First-principles data

formula & space group & case & method & remark & result & lab value \\
\hline
Sn$_{3}$Pb$_{3}$SeS$_{5}$ & Cm, No. 8 & biaxial ε$_{∥}$ = -0.75%, (100) plane & HSE06 & without LO-TO splitting & highest zone-center phonon 240 cm⁻¹ & - \\
ZnMoB$_{4}$ & Immm, No. 71 & - & PBEsol & - & density 6.500 g/cm³; mean distance to the nearest neighbour 1.930 Å; lattice constant a 2.991 Å; lattice constant b 5.200 Å; lattice constant c 6.721 Å; mean distance from the Zn site to its 12 nearest neighbours 2.410 Å & - \\
AgBSe2 & Cc & at 8 GPa & PET-MAD-S 1.6 (machine-learned potential) & doubtful & lowest optical phonon at the zone centre (negative if imaginary) 52.68 cm⁻¹ & - \\
InZnIrZr & F$\bar{4}$3m, No. 216 & +1% uniaxial strain parallel to [110] & r2SCAN & - & lowest optical phonon at the zone centre (negative if imaginary) 96.41 cm⁻¹ & - \\
Ga$_{4}$As$_{2}$BiP & I$\bar{4}$, No. 82 & biaxial ε$_{∥}$ = +1.6%, (110) plane & PBEsol & - & calculated band gap 0.00 eV & - \\
GaCuMgSe$_{3}$ & Cm, No. 8 & - & PET-MAD-S 1.6 (machine-learned potential) & - & formation energy -0.85 eV per atom & - \\
Sn$_{2}$TiTe$_{6}$ & P$\bar{3}$1m, No. 162 & - & rVV10 & doubtful: it relaxed to a cell whose proportions differ from the given one's by over 8% & lowest optical phonon at the zone centre (negative if imaginary) 28.94 cm⁻¹ & - \\
Mo2SSe2Te & R3m & - & r2SCAN+D3(BJ)-ATM & - & formation energy -0.68 eV per atom & - \\
SnSiP$_{2}$ & I$\bar{4}$2d, No. 122 & - & PET-MAD-S 1.6 (machine-learned potential) & without LO-TO splitting & highest zone-center phonon 484 cm⁻¹ & - \\
ZnFeY$_{2}$C & P4/mmm, No. 123 & - & PET-OMat-S (machine-learned potential) & without LO-TO splitting & highest zone-center phonon 719 cm⁻¹ & - \\
InHf$_{2}$N & P6$_{3}$/mmc, No. 194 & biaxial ε$_{∥}$ = +1%, (11$\bar{2}$0) plane & HSE06 & without LO-TO splitting & highest zone-center phonon 541 cm⁻¹ & - \\
V2AgPd5 & I4/mmm & - & PBEsol & not the ground state & formation energy -0.14 eV per atom & - \\
Cu$_{3}$AsS$_{4}$ & P$\bar{4}$3m, No. 215 & - & PET-OMAD-S (machine-learned potential) & - & volume 17.8 Å³ per atom & Cu3AsS4 (Pmn21): volume = 18.37 Å³/atom (diffraction) \\
TaLaCa$_{2}$O$_{6}$ & R$\bar{3}$, No. 148 & - & PBEsol & - & hole mass (harmonic mean over directions) 2.751 m_e; shear modulus (Hill average) 63.00 GPa; Young's modulus (Hill average) 163.2 GPa; elastic constant C11 246.6 GPa; elastic constant C12 114.3 GPa & - \\
In$_{3}$PdNi$_{2}$Ca$_{6}$ & Cmmm, No. 65 & - & HSE06 & - & formation energy -0.31 eV per atom & - \\
LaAuOSe & P4/nmm & - & HSE06 & - & calculated smallest direct gap 1.320 eV; hole mass (harmonic mean over directions) 0.475 m_e & - \\